Q: What does Boltzmann equation in PET-MAD, on a structure that the potential relaxed and DFT didn't give for CuBe2AlO4 (space group P-3m1) (temperature: 300)?
A: The MLIP-BTE fraction of phonon thermal conductivity arising from intermode tunneling at 300 K is 0.00 %, the τ_4ph⁻¹/τ_tot⁻¹ for heat-carrying phonons at T = 300 K (machine-learned potential, Boltzmann equation) is 5.0 %, the phonon mean free path at which the normalized cumulative κL reaches 0.5 (BTE with an MLFF, T = 300 K) is 57.1 nm, the a-axis lattice thermal conductivity at 300 K (BTE, machine-learned potential) is 99.67 W/(m·K), the lattice thermal conductivity κb at 300 K from BTE calculations with an ML potential is 99.67 W/(m·K) and the lattice thermal conductivity κL in the c direction at 300 K from the phonon BTE with a machine learning interatomic potential is 46.48 W/(m·K).

Q: What does r²SCAN give for CaTiSiF2 (space group P3m1)?
A: The electronic dielectric constant is 14.76, the lowest optical phonon frequency ω_opt(Γ) is 123 cm^-1, the highest zone-centre vibrational frequency including the LO shift is 452 cm^-1, the lowest IR-active phonon frequency is 123 cm^-1 and the static birefringence is 4.28.

Q: What does r²SCAN give for α-tungsten?
A: The volume is 16 Å3/atom.
In the lab, it shows a volume of 15.85 Å³/atom (298 K, diffraction).

Q: What does r²SCAN give for Li2PdAu (space group Fm-3m)?
A: The ρ_calc is 9.70 g/cc, the formation energy ΔEcp relative to the most competing phases is 11 meV atom⁻¹, the atomisation energy per atom is 3.16 eV per atom and the N(EF) is 0.22 per eV per atom.

Q: What does r²SCAN give for Y2Ta3Ge4 (space group P2_1/c)?
A: The λep⟨(ħω)²⟩ with the r²SCAN functional is 116 meV² and the r2SCAN logarithmically averaged phonon energy ħω_log is 16.5 meV.

Q: What does r²SCAN give for the (102) surface of BaPt2S3 (space group P41212) (remark: may be polar)?
A: The surface energy is 0.9 J/m^2.

Q: What does HSE06 give for Zr3SnO8 (space group I-42m)?
A: The calculated smallest direct gap is 5.59 eV.

Task: estimate the PBEsol result for NbGaSi (space group Cmcm).
Answer: 300 K nanowire resistivity for a square cross section 8 nm on a side 26.8 uOhm cm